Calculated properties

r2SCAN gives half-Heusler NbIrGe (space group F-43m) a cell volume per atom of 17.9 Å3/atom. Measurements on NbIrGe (Pnma) find a volume of 15.52 Å³/atom (diffraction).
r2SCAN predicts that ordered In2Si1.5Ge0.5O7 (space group P1) (remark: doubtful: the cell isn't fully relaxed) has a cell volume per atom of 12.1 Å3/atom.
r2SCAN predicts that SiTiZr (space group P-62m) has a cell volume per atom of 17.6 Å3/atom.
PET-MAD-S 1.6 (machine-learned potential) predicts that ordered CuS0.5Te0.5 (space group R3m) has a cell volume per atom of 20.7 Å3/atom.
PET-OMat-S (machine-learned potential) gives Ba2Ca2ZnCdS6 (space group Amm2) a cell volume per atom of 26.0 Å3/atom.
PBEsol predicts that NiTi martensite ([100] axis strained uniaxially by +2%) has a cell volume per atom of 13.3 Å3/atom. In experiments on unstrained NiTi (P21/m), the volume is 13.73 Å³/atom (diffraction).
PET-OMat-S (machine-learned potential) gives CaCoGe2Mn (space group I-4m2) (ε_biax = +1.5% in the (001) plane) a cell volume per atom of 17.3 Å3/atom.
PBEsol gives ordered Mg0.5Zn0.5Se (space group R3m) (at a pressure of 6 GPa) a cell volume per atom of 22.2 Å3/atom.
PBEsol gives CdSe (space group P63/mmc) a cell volume per atom of 22.7 Å3/atom. In experiments on CdSe (P63mc), the volume is 28.05 Å³/atom (diffraction).
PBEsol predicts that GaNb2Sb2Sn (space group P-4m2) has a cell volume per atom of 19.9 Å3/atom.
HSE06 gives Ir3Rh (space group Cmmm) a cell volume per atom of 13.8 Å3/atom.
PBEsol gives Ag5Sn (space group R32) (ε_biax = +3.6% in the (10-10) plane) a cell volume per atom of 18.3 Å3/atom.
r2SCAN predicts that HfSiO4 (space group I41/amd) (+2% biaxial strain in the (100) plane) has a cell volume per atom of 11.1 Å3/atom. Measurements on unstrained HfSiO4 (I41/amd) find a volume of 10.73 Å³/atom (diffraction).
EAM (force field) predicts that CaF2-type Al2Pt has a cell volume per atom of 16.9 Å3/atom. As measured, Al2Pt (Fm-3m) has a volume of 17.20 Å³/atom (diffraction).
r2SCAN predicts that K2PbSe2O8 (space group R-3m) (-2.4% biaxial strain in the (11-20) plane) has a cell volume per atom of 14.9 Å3/atom.
PBEsol gives In3Te (space group R-3m) a cell volume per atom of 28.4 Å3/atom.
LDA predicts that GeSSc4Se2 (space group P2/m) has a cell volume per atom of 18.6 Å3/atom.
PET-OMat-S (machine-learned potential) predicts that AsBa4BrCl4 (space group Cm) has a cell volume per atom of 38.5 Å3/atom.
r2SCAN gives ordered Ge0.125Si0.875 (space group P-43m) ([111] axis strained uniaxially by +2.4%) a cell volume per atom of 20.7 Å3/atom.
AM05 gives AlCuPt2 (space group P4/mmm) a cell volume per atom of 13.5 Å3/atom.
OFR2 predicts that CuIn6Ni2Pd3 (space group R-3) has a cell volume per atom of 18.7 Å3/atom.
PET-OMAD-S (machine-learned potential) gives HgPbS2 (space group P-4m2) (at a pressure of 2 GPa) a cell volume per atom of 28.5 Å3/atom.
PET-MAD-S 1.6 (machine-learned potential) gives BN (space group F-43m) ([001] axis strained uniaxially by -1%) a cell volume per atom of 5.8 Å3/atom. As measured, unstrained BN (F-43m) has a volume of 5.91 Å³/atom (diffraction).
BEEF-vdW gives Hf2Pd3Ag (space group P4mm) a cell volume per atom of 17.8 Å3/atom.
MACE-MPA-0 (machine-learned potential) gives ordered Pd2Ge0.5Si0.5 (space group P4/mmm) a cell volume per atom of 16.3 Å3/atom.
PBEsol gives CuAu-I ordered In0.5Ga0.5As a cell volume per atom of 25.4 Å3/atom.
PBEsol predicts that AsAu5Mg (space group P4/mmm) has a cell volume per atom of 18.1 Å3/atom.
LDA gives Cd2SiTe4 (space group I-42m) a cell volume per atom of 32.5 Å3/atom.
PET-MAD-S 1.6 (machine-learned potential) gives Hf5Ta2 (space group I4/mmm) a cell volume per atom of 21.1 Å3/atom.
PBEsol gives AlN3Sc2 (space group Cmcm) a cell volume per atom of 10.3 Å3/atom.
SevenNet-0 (machine-learned potential) predicts that As3Cd3Ga3S2Se (space group Cm) has a cell volume per atom of 25.4 Å3/atom.
PBEsol gives Cu2HgTiSSe3 (space group Cm) a cell volume per atom of 21.9 Å3/atom.